When rock-salt CaS (space group No. 225) is calculated with rev-vdW-DF2 (remark: without LO-TO splitting), the highest zone-center phonon is 231 cm⁻¹. As measured, CaS (Fm-3m) has a highest zone-centre phonon of 229 cm⁻¹ (single crystal, infrared reflection).

When smithsonite (ZnCO3) (space group R-3c) is calculated with rev-vdW-DF2, the elastic constant C33 is 150 GPa, the elastic constant C44 is 41.8 GPa and the elastic constant C66 is 68.8 GPa.

When tetragonal AgGaS2 is calculated with r2SCAN+D4 (remark: the highest of several in any direction), the LO phonon at Γ is 396 cm⁻¹.

When Br3Ga (space group No. 14) is calculated with HSEsol, the computed least direct gap is 4.63 eV.

We ran r2SCANh on zinc-blende BP (space group F-43m) and found that its formation energy is -0.50 eV per atom. Experiment gives it a formation enthalpy of -27.6 kcal/mol, or -0.598 eV/atom (cubic, 298 K).

When B19 PdTi is calculated with BEEF-vdW, the volume is 15.9 Å³ per atom. In experiments on PdTi (Pm-3m), the volume is 16.08 Å³/atom (diffraction).

We ran DFT-PBEsol on Ag2KPS4 (space group No. 121) and found that its lattice constant a is 6.500 Å and its lattice constant c is 8.293 Å. In the lab, it shows a = 6.598, c = 8.155 Å (single crystal, 293 K, single-crystal X-ray diffraction).

We ran DFT-PBE on FeI2 (space group No. 164) and found that its spin moment of Fe is 3.44 μB. Measurements on FeI2 (P-3m1) find an ordered moment of 3.7 μB (for Fe).

We ran rev-vdW-DF2 on stibnite Sb2S3 (space group Pnma) and found that its elastic constant C33 is 52.9 GPa, its elastic constant C44 is 30.6 GPa and its elastic constant C66 is 7.5 GPa.

When vacancy-ordered double perovskite Br6Cs2Te is calculated with SCAN, the lattice constant a is 11.000 Å. When it is measured, a = 10.919 Å (cubic).

We ran DFT-PBEsol on Ag2Lu (space group No. 139) and found that its formation energy is -0.34 eV per atom.

When wolframite NiO4W (r2SCAN-optimized structure) is calculated with hybrid DFT (HSE06) (remark: on the structure from r²SCAN, of the electrons alone, at long wavelengths), the refractive index is 2.23 and the birefringence is 0.126.